Computed values

With DFT-r2SCAN, we obtain for tetragonal Pt2AuAl (space group P4/nmm, No. 129) an atomic volume of 15.3 Å³ per atom.
With DFT-r2SCAN, we obtain for orthorhombic HfTi2Au6 (space group Immm, No. 71) an atomic volume of 17.4 Å³ per atom.
Calculations on trigonal Sr2Bi2O5 (space group P-3, No. 147) with r2SCAN+rVV10 yield an atomic volume of 20.5 Å³ per atom.
With r2SCAN+U+rVV10, we obtain for Ni3(Se2O7)(SeO4)2 (space group C2/m) an atomic volume of 12.5 Å³ per atom.
Calculations on orthorhombic GaSbTe2 (space group Pnma, No. 62) with r2SCAN+rVV10 yield an atomic volume of 34.1 Å³ per atom.
With DFT-r2SCAN, we obtain for YCuOBr2 (space group Cmme) an atomic volume of 22.9 Å³ per atom.
With DFT-r2SCAN, we obtain for tetragonal BaMg2Si2 (space group I4/mmm, No. 139) an atomic volume of 23.9 Å³ per atom. Experimentally, it has a volume of 23.98 Å³/atom (diffraction).
Calculations on orthorhombic CuB3O5 (space group P212121, No. 19) with DFT-HSE06 yield an atomic volume of 10.6 Å³ per atom.
With HSEsol, we obtain for triclinic MgCdPtO4 (space group P1, No. 1) an atomic volume of 11.8 Å³ per atom.
With r2SCAN+rVV10, we obtain for hexagonal LiSnP (space group P63mc, No. 186) an atomic volume of 22.1 Å³ per atom.
With r2SCAN+U, we obtain for Cu3PO4 (space group P-43n) an atomic volume of 10.8 Å³ per atom.
With DFT-r2SCAN, we obtain for trigonal BiZn6Al6Ir5O24 (space group P-3m1, No. 164) an atomic volume of 10.8 Å³ per atom.
Calculations on monoclinic AlIrV2O8 (space group C2/m, No. 12) with r2SCAN+U yield an atomic volume of 11.7 Å³ per atom.
With r2SCAN+rVV10, we obtain for triclinic Ag5InGa24Se40 (space group P1, No. 1) an atomic volume of 24.6 Å³ per atom.
With HSE06+D3, we obtain for tetragonal aluminum thiophosphate (space group I-4, No. 82) an atomic volume of 21.1 Å³ per atom. When AlPS4 (P222) is measured, the volume is 23.99 Å³/atom (diffraction).
With DFT-r2SCAN, we obtain for monoclinic Ni7Pt5 (space group P2, No. 3) an atomic volume of 12.9 Å³ per atom.